Simulation summary

L21 Ni₂MnIn
functional: r2SCAN
formation energy: -0.2 eV atom⁻¹
expt.: formation enthalpy -97.99 kJ/mol (298 K, direct reaction calorimetry)

PbSmO(BO₃) (Amm2)
functional: PBEsol
formation energy: -2.5 eV atom⁻¹

SrCuSi (P6̄m2)
functional: PBEsol
formation energy: -0.3 eV atom⁻¹

thorium nitride iodide (P4/nmm)
functional: r2SCAN+rVV10
formation energy: -2.1 eV atom⁻¹

SrMg2Au (Cmcm)
functional: r2SCAN
formation energy: -0.5 eV atom⁻¹

Bi₂Te (P3̄m1)
functional: r2SCAN
formation energy: 0.0 eV atom⁻¹

ZrIBr (C2/m)
functional: r2SCAN+rVV10
formation energy: -1.3 eV atom⁻¹

LiBiCl₄ (P1̄)
functional: r2SCAN+rVV10
formation energy: -1.5 eV atom⁻¹

tetragonal perovskite strontium zirconium trioxide
functional: r2SCAN
formation energy: -3.6 eV atom⁻¹
expt.: SrZrO3 (Pnma): formation enthalpy -422.6 kcal/mol (298 K)

LiAg7 (Fm-3m)
functional: r2SCAN
formation energy: -0.1 eV atom⁻¹

NdIrPt₂Be₂ (Cccm)
functional: r2SCAN+rVV10
formation energy: -0.9 eV atom⁻¹

RuSbAs (P2₁/c)
functional: r2SCAN
formation energy: -0.3 eV atom⁻¹